First-principles data

Formula, Symmetry, Functional, Remark, Result, expt.
TaSnS4, "P-3m1, trigonal", DFT (r2SCAN), doubtful: it includes the strain energy of another functional's geometry, formation enthalpy -0.7 eV per atom, -
KAu5, P6/mmm, MACE-MPA-0 (machine-learned potential), -, cell volume per atom 22 Å³/atom, volume 20.75 Å³/atom (diffraction)